Calculated properties

With DFT-PBE, we obtain for InLiO [P4/mmm, tetragonal] an electronic DOS in a window of about ±0.2 eV centered on the Fermi energy of 0.159 states/eV per atom and a mean Fermi velocity ⟨v_F⟩ of 7.544 10⁵ m/s.
Calculations on Ba₃SrTa₂O₉ [P3̄m1, trigonal] (-2% biaxial strain in the (11-20) plane) with SevenNet-l3i5 (machine-learned potential) yield an atomic volume of 15.7 Å^3/atom. When unstrained Ba3SrTa2O9 (P63/mmc) is measured, the volume is 16.34 Å³/atom (diffraction).
With MACE-MPA-0 (machine-learned potential), we obtain for LaBiSc₂O₆ [R32, rhombohedral] a ΔE_f of -3.05 eV per atom.
With PBE+D3(BJ), we obtain for Sn₅CdO₆ [Pm, monoclinic] an atomic volume of 17.3 Å^3/atom.
With DFT-PBEsol, we obtain for GeTi3O8 [P2/m] a directional harmonic mean hole mass ⟨1/m_h*⟩⁻¹ of 1.973 mₑ.
Calculations on Y2WO6 [Cmce] (on the lattice of Bi2WO6) with DFT-r2SCAN yield a theoretical E_g (direct) of 1.241 eV.
With DFT-r2SCAN, we obtain for CoBC [P6̄m2, hexagonal] an electronic DOS in a window of about ±0.2 eV centered on the Fermi energy of 0.440 states/eV per atom, a mean Fermi velocity ⟨v_F⟩ of 2.909 10⁵ m/s, a near-E_F spin polarization of -82.14 % and a max. atomic spin moment m_s of 1.800 Bohr magnetons.
With PW91, we obtain for MgCuSn [F4̄3m, cubic] a theoretical band gap of 0.00 eV.
With PBEsol+U, we obtain for ZnCr₂O₂Se₂ [Cm, monoclinic] (spins ferromagnetic) a net magnetic moment μ of 0.86 μB per atom.
With PET-OMat-S (machine-learned potential), we obtain for MnPtGa [F-43m] (on the lattice of MnPtSb) (remark: without LO-TO splitting) a highest Γ-point phonon frequency of 143 cm⁻¹.
Calculations on W2MoGe3Si3 [Cm] (-1.5% biaxial strain in the (001) plane) with rev-vdW-DF2 yield an electronic DOS in a window of about ±0.2 eV centered on the Fermi energy of 0.160 states/eV per atom.
With DFT-r2SCAN, we obtain for L10 PtHg an elastic modulus C13 of 143.3 GPa, an elastic modulus C33 of 199.2 GPa, an elastic modulus C44 of 36.81 GPa, a Poisson's ratio (Hill) of 0.400, a longitudinal wave velocity of the polycrystalline aggregate of 3.354 km/s and a polycrystalline transverse sound velocity of 1.369 km/s.
With DFT-PBE, we obtain for alpha-Si₃N₄ (+3% biaxial strain in the (0001) plane) an atomic volume of 11.2 Å^3/atom. In the lab, unstrained Si3N4 (P31c) shows a volume of 10.49 Å³/atom (diffraction).
With DFT-PBEsol, we obtain for Co₂Cu [P4/mmm, tetragonal] (on the lattice of Ga2Cu) a net magnetic moment μ of 1.30 μB per atom.
Calculations on LiMgAs [F-43m] (+1.5% uniaxial strain along [001], other dimensions held) with DFT-PBE yield a mean NN distance of 2.700 Å, a d_min(Li–first shell) of 2.700 Å and a maximum first-shell bond length around lithium of 2.700 Å.
Calculations on W₂Co₂CuAl₃ [Pmmm, orthorhombic] (+1.5% biaxial strain in the (100) plane) with EAM (force field) (remark: doubtful: it relaxed to a cell whose proportions differ from the given one's by over 8%) yield an energy relative to the unstrained structure of 1.792 meV atom⁻¹ and a direction-averaged in-plane stress σ_ip (positive for tension) of 1.164 GPa.
With DFT-PBEsol, we obtain for cubic perovskite CsSnI₃ (-1.2% uniaxial strain along [111]) an atomic volume of 46.6 Å^3/atom. In experiments on unstrained CsSnI3 (Pnma), the volume is 43.59 Å³/atom (300 K, diffraction).
With DFT (LDA), we obtain for Co₂Pd [I4/mmm, tetragonal] an electronic DOS in a window of about ±0.2 eV centered on the Fermi energy of 0.927 states/eV per atom, a mean Fermi velocity ⟨v_F⟩ of 3.590 10⁵ m/s, a near-E_F spin polarization of -62.97 % and a max. atomic spin moment m_s of 1.808 Bohr magnetons.
Calculations on Sn2Si3 [R-3m] with DFT-PBEsol yield an atomic volume of 25.3 Å^3/atom.
With DFT-PBE, we obtain for NbO₂ [C2/m, monoclinic] an electronic DOS in a window of about ±0.4 eV centered on the Fermi energy of 0.310 states/eV per atom.
Calculations on CoNi2Cu [P3m1] with DFT-PBEsol yield an electronic DOS in a window of about ±0.2 eV centered on the Fermi energy of 1.150 states/eV per atom, a mean Fermi velocity ⟨v_F⟩ of 2.584 10⁵ m/s, a near-E_F spin polarization of -68.50 %, a max. atomic spin moment m_s of 1.625 Bohr magnetons, a direction-averaged Drude plasma frequency of 5.840 eV and a Drude ħω_p (ab-plane component) of 6.150 eV.
Calculations on Ta₂O₅ [Cmmm, orthorhombic] (-0.8% uniaxial strain along [001]) with DFT-PBE yield a lowest zone-center optical phonon frequency (negative if imaginary) of -44.54 cm⁻¹ and a mean electronic dielectric constant ε_∞ of 5.407. When unstrained Ta2O5 (phase not stated) is measured, the electronic permittivity is 4.84 (refractive index squared).
With GW (G₀W₀@PBE), we obtain for ZrSnSe₄ [P3̄m1, trigonal] a theoretical band gap of 0.91 eV.
Calculations on SnSi₅Ge₆ [Pmm2, orthorhombic] (+1.5% uniaxial strain along [010], other dimensions held) with PBE0@PBE yield a theoretical E_g (direct) of 1.353 eV.